formula; symmetry; case; theory; remark; result; measured
GaCo2Ta; Fm-3m, cubic; -2.4% (001) biaxial strain; GGA-PBEsol; -; volume per atom 13 Å^3/atom; unstrained GaCo2Ta (Fm-3m): volume = 12.99 Å³/atom (diffraction)
B2 AlTi; Pm-3m, cubic; -; r²SCAN; -; "D(E) averaged from about 0.2 eV below to about 0.2 eV above E_F 0.956 states/eV per atom; mean Fermi velocity ⟨v_F⟩ 3.148 10⁵ m/s; structural energy difference relative to the P4/mmm form 139.9 meV per atom"; -
CuNiIn2; P4/mmm, tetragonal; -; r²SCAN; -; "D_calc 9.237 g/cm³; mean NN distance 2.724 Å; a-axis length 3.180 Å; cell length c 6.257 Å; mean bond length between the In site and its 14 nearest neighbours 2.921 Å"; -
BaZrF6; Fm-3m; -; GGA-PBEsol; without LO-TO splitting; top zone-centre optical mode 601 cm-1; -
Al2InPAs2; Imm2, orthorhombic; at a pressure of 2 GPa; GGA-PBEsol; -; "maximum distance from In to its first-shell neighbors 2.608 Å; relative change in volume ΔV/V_0 -2.637 %"; -
Ga2MgSi2; I4/mmm, tetragonal; -; mBEEF; -; D(E) averaged from about 0.2 eV below to about 0.2 eV above E_F 0.317 states/eV per atom; -
SnInAgTe4; I-4, tetragonal; -; GGA-PBEsol; -; "directional harmonic mean hole mass ⟨1/m_h*⟩⁻¹ 0.113 m_0; G_H 14.95 GPa; polycrystalline Young's modulus (Hill) 38.15 GPa; elastic tensor component C11 40.40 GPa; elastic tensor component C12 22.36 GPa"; -
CsCl-type InPd; -; +1.6% [110] uniaxial strain, lateral dimensions fixed; WC; -; "D(E) averaged from about 0.2 eV below to about 0.2 eV above E_F 0.377 states/eV per atom; mean Fermi velocity ⟨v_F⟩ 9.382 10⁵ m/s"; -